Task: estimate the PBEsol result for dhcp palladium (P63/mmc, #194).
Answer: density of states within about 0.2 eV of the Fermi level 2.142 states/eV per atom and mean Fermi velocity 2.377 10⁵ m/s

Task: estimate the PBEsol result for the HfNiSi2 (100) surface (Pmn21, #31) (d_slab = 7.7 Å).
Answer: work function 4.2 eV

Q: What does LDA give for 1T-SnSSe?
A: The calculated band gap is 0.6 eV.
In experiments on SnSSe (alloy, P-3m1), the band gap is 1.59 eV (nanostructure, diffuse reflectance).

Q: What does PBE give for the In4AlP3As2 (11-20) surface (R3m, #160) (d_slab = 4.2 Å)?
A: The ionization energy is 5.3 eV.